formula; symmetry; case; functional; remark; ω_max(Γ) [cm^-1]; measured
Sr5CaAg4Li2; C2/m, #12; -; PBEsol; without LO-TO splitting; 275; -
Hg3TeS2; C2, #5; cell parameters taken from Cd3TeS2; HSE06; without LO-TO splitting; 336; -
Ti2Mn3Fe; R-3m, #166; -; r²SCAN; "doubtful; without LO-TO splitting"; 398; -
KBaBiI6; P312; -; PBEsol; without LO-TO splitting; 118; -
SrAg2O2; P-3m1; -; HSE06; without LO-TO splitting; 367; -
Sr2MgAlIn2; Cm, #8; -; r²SCAN; without LO-TO splitting; 238; -
RaInO6I; P312, #149; -; GAM; without LO-TO splitting; 672; -
In3AlAs3Sb; Pmm2, #25; -; HSE06; without LO-TO splitting; 339; -
K2H2S; I4/mmm; -; PBEsol; without LO-TO splitting; 3958; -
Cd2SnZn2Te5; Imm2; -; MACE-MPA-0 (machine-learned potential); without LO-TO splitting; 157; -
BiSbTe2Br2; Pm, #6; cell parameters taken from BiSbTe2I2; HSE06+D3; without LO-TO splitting; 177; -
BaIrF6; R-3m, #166; biaxially strained by +1.5% in the (11-20) plane, cell otherwise fixed; r²SCAN; "doubtful: the cells may be in different spin or electronic states, so their differences needn't come from the stated change; without LO-TO splitting"; 616; -
Pd3In2S2; R-3m; -; PBEsol; without LO-TO splitting; 351; -
LaZnGa; Ima2, #46; -; MACE-MPA-0 (machine-learned potential); without LO-TO splitting; 179; -
Ba4Pd4Te3Se; Imm2, #44; -; r²SCAN; without LO-TO splitting; 160; -
Hf3Zn2In; P4/mmm; +1% uniaxial strain along [001], other dimensions held; PET-OMat-S (machine-learned potential); without LO-TO splitting; 174; -
RbNa2P; Pmmn; -; AM05; without LO-TO splitting; 222; -
La2Zn2AsSbO2; P4mm; -; GAM; without LO-TO splitting; 374; -
ZnAg3; Pm-3m, #221; -; r²SCAN; without LO-TO splitting; 169; -
SrRu2GeAs; I4mm, #107; +3% (001) biaxial strain; r²SCAN; without LO-TO splitting; 255; -
chalcostibite CuSbS2; -; uniaxially strained by +3.6% along [100]; PET-OMat-S (machine-learned potential); without LO-TO splitting; 322; CuSbS2 (chalcostibite, Pnma): highest zone-centre phonon = 335 cm⁻¹ (film, Raman)
Mo3Ru4Al; Cmmm; -; PBEsol; without LO-TO splitting; 357; -
AlB2N2P; I-4m2, #119; -; PBEsol; without LO-TO splitting; 937; -
Mg4SeTe3; R3m; -2.4% biaxial strain in the (0001) plane, other dimensions held; r²SCAN; without LO-TO splitting; 325; -
InPO4; I-4, #82; -; SG4; without LO-TO splitting; 1015; -
TiSe2; Pbcn, #60; -2.4% (001) biaxial strain; r²SCAN; without LO-TO splitting; 322; -
V2Rh3; Immm, #71; pressure: 12 GPa; r²SCAN; without LO-TO splitting; 288; -
Ag4Pd4Ge; I4/mmm; -; PBEsol; without LO-TO splitting; 196; -
Zr2Cd; P63/mmc; on the lattice of Zr2In; PBEsol; without LO-TO splitting; 175; -
Ba2Cu3AgO4; C2/m, #12; +2% uniaxial deformation along [010], cell otherwise fixed; PBEsol; without LO-TO splitting; 619; -
LaCoZnGa2; I-4m2, #119; -; MACE-MPA-0 (machine-learned potential); without LO-TO splitting; 207; -
AgCuCdSiTe4; I-4; +1% biaxial strain in the (110) plane; SevenNet-l3i5 (machine-learned potential); without LO-TO splitting; 320; -